Computed values

barium silicide(0 1 0) (No. 12), 8.3 Å film by DFT-PBEsol => DOS within ~0.2 eV of E_F 0.438 states/eV per atom
SrAuAg (P-6m2), (11-20) surface, 7.1 Å film by DFT-PBEsol => γ_surf 0.85 J/m²
YAlGeO5 (Pbam) by N12 (remark: doubtful: it includes the strain energy of another functional's geometry) => enthalpy of formation -2.79 eV atom⁻¹
Fe3As(10-10) (No. 194), 8.7 Å film by DFT-HSE06 => magnetic moment 2.15 μB per atom
LuPd2Si (Pnma) by DFT-HSE06 => DOS within ~0.4 eV of E_F 0.277 states/eV per atom
calcium tungsten oxide (No. 15) by PBE0 => calculated widest band gap in the vicinity of the Fermi level 6.460 eV, calculated occupied-unoccupied gap 6.460 eV
Cu2AlGaBr8 (C2) by DFT-PBEsol => ρ_calc 4.150 g/cm³, mean NN distance 2.352 Å, cell length a 8.123 Å, b-axis lattice constant 10.47 Å, lattice parameter c 8.122 Å, β (conventional cell) 90.02 °
Ba2Nb5O9 (No. 123) by DFT-HSE06 => DOS within ~0.4 eV of E_F 0.113 states/eV per atom
CrClBr2 (No. 12), ultrathin sheet, 1 layer by HLE17 => magnetic moment 0.75 μB per atom
HfRuGa5 (No. 123), Hf-site Sc, 1 in 4 by DFT-PBEsol => DOS within ~0.4 eV of E_F 0.349 states/eV per atom
Fr2NaAgS2 (C2/m) by DFT-HSE06 (remark: doubtful: it includes the strain energy of another functional's geometry) => ΔH_mix relative to FrAgS (Cmcm) and FrNaS (Cmcm) -9.592 meV per atom
ordered Ga0.75Al0.25P0.5Sb0.5 (No. 6) by DFT-r2SCAN (remark: doubtful: the gap is so narrow that the bands may be inverted) => orientationally averaged effective hole mass (harmonic average) 0.144 m_0
TiW8(1 1 0) (No. 139), 13.4 Å film by SevenNet-0 (machine-learned potential) => γ_surf 2.95 J/m²
Ti3FeRh2(1 0 1) (No. 123), 11.2 Å film by OFR2 => workfunction 3.54 eV
NiAu4Zn3 (P4/mmm), neutral Au vacancy (next to 6 Au and 8 Zn), 32-atom cell, from the pure elements by r2SCAN+SOC => formation energy 0.52 eV
Rb2TcF6 (No. 164) by DFT-PBEsol => cell length a 5.940 Å, lattice parameter c 4.793 Å [experiment: a = 5.949, c = 4.759 Å (200 K, diffraction)]